LDA+U gives a 2D slab of CoBr2 (space group P-3m1) (4 layers) a net moment of 1.0 μB per atom.
TASK predicts that SbSe2 (space group C2/m) has a theoretical band gap of 1.5 eV.
r2SCAN+SOC predicts that SrAu2ZnGa (space group I-4m2) has a density of states within about 0.4 eV of the Fermi level of 0.427 states/eV per atom.
GGA-PBEsol gives Ta3Nb5N12 (space group Pm) an energy of formation of -1.2 eV per atom.
r²SCAN gives YPt3Ni2 (space group P6/mmm) a lattice constant a of 5.273 Å and a lattice constant c of 4.035 Å.
SG4 gives a (010) slab of Cs4PtO4 (space group C2/m) (9.9 Å film) a work function of 3.2 eV.
GGA-PBEsol predicts that the (010) surface of ScSbTe3 (space group Pnma) (8.4 Å film) has a theoretical band gap of 0.5 eV.
PET-MAD-S 1.6 (machine-learned potential) gives hcp Cu (space group P63/mmc) a volume of 11 Å³ per atom. In experiments on Cu (Fm-3m), the volume is 11.50 Å³/atom (diffraction).
r2SCAN+D3(BJ) gives Zr substituting for Hf in Hf2PSe2 (space group R-3m) (1 in 14) a substitution energy of -0.2 eV.
PBEsol+D3(BJ) predicts that neutral Cs on the Rb site in CsRbHgTe (space group F-43m) (32-atom cell, from the pure elements) (remark: doubtful: it includes the strain energy of another functional's geometry) has a defect formation energy of -0.2 eV.
vdW-DF gives a (11-20) slab of Ni3GeSi (space group P-6m2) (11.4 Å film) a work function of 4.7 eV.
SG4 gives the (010) surface of CdHg3ZnSe5 (space group Imm2) (8.5 Å film) an ionization potential of 5.3 eV.
r2SCAN+SOC predicts that a (10-10) slab of Ti2TaZn6 (space group P6/mmm) (6.3 Å film) has a density of states within about 0.2 eV of the Fermi level of 1.049 states/eV per atom.
r2SCAN+D3(BJ) predicts that a sheet of Hf2S3Se (space group Pm) (1 layer) has a hole mass (harmonic mean over directions) of 0.247 m_e.
GGA-PBEsol gives an Ag substitutional on Fe (next to 8 Fe) in Fe3Al (space group Fm-3m) (1 in 24) (remark: doubtful) a net spin moment of the cell of 44.3 μB.
r²SCAN gives the (110) surface of Pb2SeTe (space group P2/m) (11.5 Å film) an ionization potential of 4.8 eV.
r2SCAN+SOC predicts that Fr2NbBr6 (space group Fm-3m) has a density of states within about 0.2 eV of the Fermi level of 1.216 states/eV per atom.
PET-OMat-S (machine-learned potential) gives LaPdZn2Si (space group Imm2) a lowest optical phonon at the zone centre (negative if imaginary) of 61.33 cm⁻¹.
SCAN+rVV10 predicts that a (100) slab of YTi2Ga2 (space group I4/mmm) (8.0 Å film) (remark: doubtful: it includes the strain energy of another functional's geometry) has a surface energy of 1.9 J/m².
r2SCAN+SOC gives a Bi substitutional on Sn in La6Sn2NO (space group Fm-3m) (1 in 8) a substitution energy of 0.1 eV.
HISS gives a (11-20) slab of GaAl2N2P (space group P3m1) (5.0 Å film) an electron affinity of 3.7 eV.
r2SCAN+rVV10 predicts that a sheet of Cr2Se2ClI (space group Pmm2) (1 layer) has a largest spin moment on one atom of 3.012 μB.
HISS predicts that Ni2Al3 (space group I4/mmm) has a density of states within about 0.4 eV of the Fermi level of 0.181 states/eV per atom.
DFT-LDA gives a (11-20) slab of CaPtAs (space group P-6m2) (8.4 Å film) a density of states within about 0.2 eV of the Fermi level of 0.519 states/eV per atom.
DFT-LDA predicts that a neutral Ca vacancy (14-fold site) in Ca5Zn2Sb (space group Fmmm) (32-atom cell, from the pure elements) (remark: doubtful: it includes the strain energy of another functional's geometry) has a defect formation energy of 1.0 eV.
GGA-PBEsol predicts that Ti4MoC4 (space group I4/m) has an elastic constant C33 of 452.4 GPa, an elastic constant C44 of 124.5 GPa, a Poisson's ratio (Hill average) of 0.229, a longitudinal speed of sound in a polycrystal of 8.855 km/s, a transverse speed of sound in a polycrystal of 5.252 km/s and an elastic Debye temperature of 780.9 K.
r2SCAN+rVV10 predicts that Na3SbCo2O6 (space group C2/m) (remark: doubtful: it includes the strain energy of another functional's geometry) has an energy of formation of -1.6 eV per atom.
rev-vdW-DF2 gives a Sb substitutional on Ge in YTaGe (space group P4/nmm) (1 in 8) a density of states within about 0.4 eV of the Fermi level of 0.750 states/eV per atom.
GGA-PBEsol predicts that BaIn3Bi (space group I4mm) has a volume of 32 Å³ per atom.
GGA-PBEsol predicts that Ti5Ru6Sb (space group Immm) has a lowest optical phonon at the zone centre (negative if imaginary) of 133.2 cm⁻¹.
r2SCAN+SOC predicts that a Pt substitutional on Au in PdAu2In (space group P4/mmm) (1 in 16) has a density of states within about 0.4 eV of the Fermi level of 0.385 states/eV per atom.
r²SCAN predicts that the neutral Te vacancy in In2TeS4 (space group I4/m) (28-atom cell) has a net spin moment of the cell of 2 μB and a largest spin moment on one atom of 0.238 μB.